Computed values

Task: estimate the DFT-PBEsol result for RbLiWO4 (I-4).
Answer: calculated VBM–CBM gap 4.97 eV

Task: estimate the DFT-PBEsol result for MgTa3B8 (P6/mmm).
Answer: elastic stiffness c33 399.4 GPa, elastic stiffness c44 167.1 GPa, Poisson's ratio (Voigt–Reuss–Hill average) 0.183, vL (polycrystal) 7.218 km s⁻¹, polycrystalline shear wave velocity 4.495 km s⁻¹ and θD from the mean sound velocity 704.6 K

Measurements on unstrained CuAlCOCl4 (P-1) find a volume of 24.41 Å³/atom (298 K, diffraction).
Q: What does PET-OMat-S+D3(BJ) (machine-learned potential) give for CuAlCOCl4 (P-1) (+0.5% [100] uniaxial strain)?
A: The average volume per atom is 22.9 Å^3/atom.

Task: estimate the DFT (r2SCAN) result for YPdAuAg (F222) (remark: doubtful: it relaxed to a cell whose proportions differ from the given one's by over 8%).
Answer: DOS within ~0.4 eV of EF 0.424 states/eV per atom